tetragonal SrNi₂Si₂N (I4/mmm) (+2% uniaxial strain along [100]) was studied in LDA, where its DOS within ~0.2 eV of EF equals 0.334 states/eV per atom, its strain energy equals 2.106 meV per atom and its uniaxial stress (tension positive) equals 2.471 GPa.
orthorhombic TaZrMo₂P₄ (Pmm2) (on the lattice of TaNbMo2P4) was studied in mBEEF, where its DOS within ~0.2 eV of EF equals 0.318 states/eV per atom.
Within r²SCAN, trigonal Zr₂TiVN₄ (P3m1) (on the lattice of Zr2TiNbN4) is found to have a DOS within ~0.2 eV of EF of 0.547 states/eV per atom.
MoAs2 (C2/m) (at 10 GPa) was studied in optPBE-vdW, where its DOS within ~0.2 eV of EF equals 0.346 states/eV per atom.
Within PBEsol+SOC, orthorhombic Co₅Ga (Cmmm) is found to have a DOS within ~0.2 eV of EF of 1.328 states/eV per atom, a maximum spin magnetic moment on a single atom of 1.417 μB and a maximum absolute site-resolved orbital moment m_orb of 0.110 μB.
Within LDA, IrCo2Al3 (Cmmm) is found to have a DOS within ~0.2 eV of EF of 0.451 states/eV per atom.
Within AM05, TiHfNbC3 (Imm2) is found to have a DOS within ~0.2 eV of EF of 0.279 states/eV per atom.
tetragonal WNi₃Ga₂ (P4/mmm) was studied in r2SCAN-L, where its DOS within ~0.2 eV of EF equals 0.631 states/eV per atom.
Within PBEsol, tetragonal Fe₂PtPd (P4/mmm) (+2.4% biaxial strain in the (001) plane) is found to have a DOS within ~0.2 eV of EF of 0.716 states/eV per atom, a mean carrier speed at the Fermi energy of 4.187 10⁵ m/s, a spin polarisation in the vicinity of the Fermi level of -55.57 %, a maximum spin magnetic moment on a single atom of 2.989 μB, a strain energy of 12.24 meV per atom and an average of the two in-plane principal stresses (tension taken as positive) of 5.968 GPa.
orthorhombic TiAg₂ (Cmcm) was studied in OFR2 (remark: not the ground state), where its DOS within ~0.2 eV of EF equals 0.462 states/eV per atom, its spin polarisation in the vicinity of the Fermi level equals 18.47 % and its maximum spin magnetic moment on a single atom equals 0.565 μB.
tetragonal Fe₃InAl₂ (P4/mmm) was studied in PBEsol, where its DOS within ~0.2 eV of EF equals 1.068 states/eV per atom, its spin polarisation in the vicinity of the Fermi level equals -60.39 %, its Voigt–Reuss–Hill shear modulus equals 70.48 GPa, its polycrystalline Young's modulus (Hill) equals 176.8 GPa, its elastic stiffness constant C11 equals 208.1 GPa and its elastic stiffness constant C12 equals 107.6 GPa.
cubic Te (Pm3̄m) was studied in LDA, where its DOS within ~0.2 eV of EF equals 0.560 states/eV per atom, its mean carrier speed at the Fermi energy equals 15.69 10⁵ m/s and its E − E(P3121) equals 16.98 meV per atom.
Within TM, tetragonal MgMnCo₂ (P4/mmm) is found to have a DOS within ~0.2 eV of EF of 0.784 states/eV per atom, a mean carrier speed at the Fermi energy of 2.252 10⁵ m/s, a spin polarisation in the vicinity of the Fermi level of 32.66 % and a maximum spin magnetic moment on a single atom of 2.116 μB.
Within r2SCAN+SOC, hexagonal ScRh₃B₂ (P6/mmm) (+1.5% shear strain between [0001] and [1-100]) is found to have a DOS within ~0.2 eV of EF of 0.393 states/eV per atom, a strain energy of 0.998 meV per atom and a shearing stress (τ) of 1.699 GPa.
Within r²SCAN, hexagonal TaSe₂ (P6₃/mmc) is found to have a DOS within ~0.2 eV of EF of 0.559 states/eV per atom, a ħω_p (directional average) of 4.028 eV, an ωp (basal plane) of 4.854 eV, an ωp ∥ c of 1.247 eV, a directionally averaged resistivity–mean free path product of 16.71 10⁻¹⁶ Ω m² and a ρλ perpendicular to the c-axis of 11.69 10⁻¹⁶ Ω m². As measured, it has a plasma energy of 0.746 eV (along c, from the spectral weight below 2,000 cm⁻¹, by infrared reflectivity, on a single crystal) and a plasma energy of 0.746 eV (single crystal, along c, polarised reflectivity).
tetragonal Fe₅NiGa₂ (I4/mmm) (-1% biaxial strain in the (100) plane) was studied in r²SCAN, where its DOS within ~0.2 eV of EF equals 0.540 states/eV per atom, its spin polarisation in the vicinity of the Fermi level equals -57.20 %, its maximum spin magnetic moment on a single atom equals 2.672 μB, its strain energy equals 2.715 meV per atom and its average of the two in-plane principal stresses (tension taken as positive) equals -3.863 GPa.